With WC, we obtain for hexagonal Y₂AuP₃ (P6̄m2, hexagonal) (remark: doubtful) an average DOS within approximately ±0.2 eV of the Fermi level of 0.408 states/eV per atom.
With GW (G0W0@PBE), we obtain for bulk Janus 3R-MoSSe a calculated band gap Eg of 0.96 eV. When MoSSe (Janus 1H monolayer, P3m1) is measured, the optical gap is 1.75 eV (monolayer, 77 K, photoluminescence).
With SevenNet-0 (machine-learned potential), we obtain for MnVO4 (Cmmm) a lowest zone-center optical phonon frequency (negative if imaginary) of -200.3 cm^-1.
With PBEsol, we obtain for monoclinic Pt₃PdGeSi₃ (Pm, monoclinic) an average DOS within approximately ±0.2 eV of the Fermi level of 0.236 states/eV per atom.
With PBEsol, we obtain for monoclinic Nb₂WMo₂ (C2/m, monoclinic) (-1.2% uniaxial deformation along [010]) an average DOS within approximately ±0.2 eV of the Fermi level of 0.536 states/eV per atom, an E_strained − E_unstrained of 1.870 meV atom⁻¹ and a uniaxial stress σ (positive in tension) of -2.853 GPa.
With PBEsol, we obtain for a 2D slab of ordered Hf₀.₅Zr₀.₅NbSe₄ a mean nearest-neighbour (NN) spacing of 2.603 angstrom, a thickness t measured between outermost atomic centres of 3.341 angstrom, a lattice parameter a of 3.555 angstrom, a b-axis lattice constant of 12.37 angstrom and an average Nb-site bond length (6 nearest neighbors) of 2.603 angstrom.
With PET-OMAD-S (machine-learned potential), we obtain for monoclinic ordered AsSbSe₀.₅Te₂.₅ (Cm, monoclinic) a B0 of 39 GPa.
With PBEsol, we obtain for tetragonal ZnLaScO₄ (I4mm, tetragonal) a cell volume per atom of 12.5 Å^3/atom.
Calculations on InAuP2 (P-4m2) with LDA yield a cell volume per atom of 21.4 Å^3/atom.
Calculations on NiAl7 (I4/mmm) (+3.6% biaxial strain in the (001) plane, other dimensions held) with PBEsol (remark: doubtful) yield an E_strained − E_unstrained of 27.98 meV atom⁻¹.
Calculations on delta-hafnium nitride with optB88-vdW yield a cell volume per atom of 11.6 Å^3/atom. In experiments on it, the volume is 11.53 Å³/atom (diffraction).
With LDA, we obtain for zinc-blende Si₀.₅Ge₀.₅ (under biaxial strain of +1% in the (001) plane, other dimensions fixed) an E_strained − E_unstrained of 2.548 meV atom⁻¹ and an avg. in-plane stress (+ = tension) of 1.912 GPa.
With PBEsol, we obtain for chalcopyrite silver gallium sulfide a cell volume per atom of 21.0 Å^3/atom. Experimentally, it has a volume of 21.30 Å³/atom (diffraction).
Calculations on Cs2RbGe3I9 (P-3m1) with PET-OMAD-S (machine-learned potential) (remark: without LO-TO splitting) yield a highest Γ-point phonon frequency of 143 cm^-1.
Calculations on monoclinic Al₄NPAs₂ (Cm, monoclinic) (biaxially strained by -3% in the (001) plane) with r2SCAN yield a longest P–neighbour distance in the first coordination sphere of 2.358 angstrom and a lattice strain Δd/d0 of the (001) planes of 2.407 %.
Calculations on rhombohedral Hf₄TiC₂N₃ (R3m, rhombohedral) with PET-MAD-S 1.6 (machine-learned potential) yield a C44 of 180.9 GPa, a VRH Poisson's ratio of 0.213, a longitudinal sound velocity vl (polycrystalline) of 6.066 km/s, a transverse sound velocity vt of the polycrystalline aggregate of 3.665 km/s and a θD from elastic constants of 532.9 K.
With PBE0@PBE, we obtain for a 2D slab of WS₂ (tungsten disulfide) an ionization potential (IP) of 6.28 eV.
With PBEsol, we obtain for orthorhombic Mg₂SnSe₃ (Immm, orthorhombic) (constrained to the Mg₂SnS₃ lattice) a mean nearest-neighbour (NN) spacing of 2.632 angstrom and an average Se-site bond length (6 nearest neighbors) of 2.711 angstrom.
Calculations on monoclinic SnGe₆Pb (Pm, monoclinic) (biaxially strained by -1% in the (100) plane) with PBE yield a longest Pb–neighbour distance in the first coordination sphere of 2.734 angstrom and a lattice strain Δd/d0 of the (100) planes of 0.524 %.
With PBEsol, we obtain for tetragonal ordered Sc₂InSb₀.₅As₀.₅ (P4/mmm, tetragonal) a ΔHf of -0.65 eV/atom.
With MACE-MPA-0 (machine-learned potential), we obtain for cuprite cuprous oxide (+1.5% uniaxial deformation along [110]) a cell volume per atom of 13.2 Å^3/atom. Experimentally, unstrained Cu2O (Pn-3m) has a volume of 12.96 Å³/atom (diffraction).
Calculations on orthorhombic Rb₂PtS₂ (Immm, orthorhombic) (biaxially strained by +1.5% in the (001) plane) with PET-OMAD-S (machine-learned potential) yield an E_strained − E_unstrained of 3.552 meV atom⁻¹ and an avg. in-plane stress (+ = tension) of 1.443 GPa.
Calculations on orthorhombic AuCuCd₂Pb₂ (F222, orthorhombic) (+3% uniaxial deformation along [001]) with PET-OMAD-S (machine-learned potential) yield an E_strained − E_unstrained of 2.216 meV atom⁻¹ and a uniaxial stress σ (positive in tension) of 1.163 GPa.
With MACE-MPA-0 (machine-learned potential), we obtain for HfTi2IrSi4 (Pm) a B0 of 134 GPa.